Within PET-OMat-S (machine-learned potential), NbCu in P4/mmm (remark: without LO-TO splitting) is found to have a highest zone-center phonon frequency of 225 cm⁻¹.

Within r²SCAN, Hg3In3As2PSe3 in Cm (ε_biax = +4.5% in the (010) plane) is found to have an energy relative to the unstrained cell of 33.65 meV/atom and a mean in-plane stress, positive in tension of 4.103 GPa.

Within EAM (force field), intermetallic TaPt5 in C2/m (ε_biax = -3% in the (001) plane) is found to have a volume of 15.5 Å³ per atom.

Within HSE06, Pd5AlGe in P4/mmm (remark: doubtful: it includes the strain energy of another functional's geometry) is found to have a formation energy of -0.76 eV per atom.

Pb4Br4ICl3 in Cm was studied in rSCAN (remark: doubtful: it includes the strain energy of another functional's geometry), where its formation energy equals -1.20 eV per atom.

Within HSE06, InAlBi2 in Pmmn (on the lattice of InAlSb2) (remark: doubtful: it relaxed to a cell whose proportions differ from the given one's by over 8%) is found to have a density of states within about 0.2 eV of the Fermi level of 0.330 states/eV per atom.

Within PBEsol, CaPtH2 (calcium platinum hydride) in R-3m is found to have an elastic Debye temperature of 217.1 K.

PdPtSi2 (palladium platinum silicide) in Pmc21 was studied in PBEsol, where its calculated band gap equals 0.00 eV.

intermetallic Al2Co in P4/mmm was studied in EAM (force field), where its elastic Debye temperature equals 375.8 K.

SrMg2Sb2 in I4/mmm was studied in PBEsol, where its formation energy equals -0.66 eV per atom.

Within r²SCAN, ordered ZnS0.5Te0.5 in R3m is found to have a lattice constant a of 4.076 Å, a lattice constant c of 19.98 Å, a density of 5.034 g/cm³ and a mean distance to the nearest neighbour of 2.415 Å.

Within RPA@r2SCAN, BeCuP in F-43m is found to have a formation energy of -0.16 eV per atom.

Within r2SCAN+rVV10, CaCsSCl in R3m (cell parameters taken from CaTlSCl) is found to have a lowest optical phonon at the zone centre (negative if imaginary) of 89.67 cm⁻¹.

Within PBEsol, TaAlW6 in P4/mmm is found to have an elastic constant C44 of 107.0 GPa, a Poisson's ratio (Hill average) of 0.333, a longitudinal speed of sound in a polycrystal of 4.877 km/s, a transverse speed of sound in a polycrystal of 2.440 km/s and an elastic Debye temperature of 325.0 K.

Within MACE-MPA-0 (machine-learned potential), W4NiGaC2 in P-6m2 is found to have a formation energy of 0.05 eV per atom.

InGa5ScP7 (indium gallium scandium phosphide) in R3m was studied in PBEsol, where its calculated smallest direct gap equals 1.146 eV.

CsKAuP (cesium potassium gold phosphide) in P21/m (pressure: 2 GPa) was studied in RS-DDH, where its calculated band gap equals 1.57 eV.

Within DD-RSH-CAM, Mg2CdZn3S6 (magnesium cadmium zinc sulfide) in P3m1 is found to have a calculated band gap of 2.14 eV.

Within PBEsol, Au3PSe4 in Pmn21 is found to have a formation energy of 0.06 eV per atom.

NiFe2ZnN (nickel iron zinc nitride) in P4/mmm was studied in PBEsol, where its net magnetic moment equals 0.73 μB per atom.

Measurements on unstrained Cu3Sn (Pmmn) find a volume of 14.05 Å³/atom (diffraction). Cu3Ti-type Cu3Sn (ε_biax = -2.4% in the (010) plane) was studied in r²SCAN, where its volume equals 13.8 Å³ per atom.

Cd2Mg2HgZnS6 in Cm was studied in PBEsol, where its static dielectric constant equals 9.5.

Mo2SSe2Te in P3m1 (cell parameters taken from Hf2SSe2Te) was studied in HSE06, where its calculated band gap equals 0.00 eV.

Measurements on MoS2 (P63/mmc) find a highest zone-centre phonon of 470 cm⁻¹ (300 K, infrared reflectivity). 3R-MoS2 was studied in r2SCAN+D3(BJ) (remark: without LO-TO splitting), where its highest zone-center phonon frequency equals 471 cm⁻¹.

In experiments on unstrained CdS (P63mc), the band gap is 2.42 eV. hexagonal CdS (ε_biax = +1.5% in the (0001) plane) was studied in HSE06, where its calculated smallest direct gap equals 2.158 eV.

Within PBEsol, intermetallic LaCaAuAg in F-43m is found to have a calculated band gap of 0.00 eV.

Within PBEsol, intermetallic Hf2TaIr in P4/mmm is found to have a density of states within about 0.2 eV of the Fermi level of 0.868 states/eV per atom, a mean Fermi velocity of 3.876 10⁵ m/s, a Drude plasma energy (mean over directions) of 4.969 eV, a Drude plasma energy (in the basal plane) of 5.540 eV, a Drude plasma energy (along c) of 3.565 eV and a resistivity times mean free path, ρλ (mean over directions) of 9.775 10⁻¹⁶ Ω m².

RbZnGaBr6 (rubidium zinc gallium bromide) in P312 was studied in PET-OMAD-S (machine-learned potential), where its elastic constant C44 equals 5.95 GPa, its Poisson's ratio (Hill average) equals 0.321, its longitudinal speed of sound in a polycrystal equals 2.540 km/s, its transverse speed of sound in a polycrystal equals 1.305 km/s and its elastic Debye temperature equals 136.2 K.

BeCd3S2Se2 in R3m (ε_biax = +1% in the (10-10) plane) was studied in HSE06, where its calculated smallest direct gap equals 1.713 eV.

SrAg2Se2 (strontium silver selenide) in P-3m1 was studied in PET-OMat-S (machine-learned potential), where its elastic constant C44 equals 7.85 GPa, its Poisson's ratio (Hill average) equals 0.368, its longitudinal speed of sound in a polycrystal equals 3.352 km/s, its transverse speed of sound in a polycrystal equals 1.532 km/s and its elastic Debye temperature equals 175.1 K.

ordered Na0.5K0.5Cl in R-3m was studied in HSE06, where its calculated band gap equals 6.37 eV.

HfZr3Pt2N2 (hafnium zirconium platinum nitride) in P3m1 was studied in r2SCAN+rVV10 (remark: doubtful: it includes the strain energy of another functional's geometry), where its formation energy equals -1.39 eV per atom.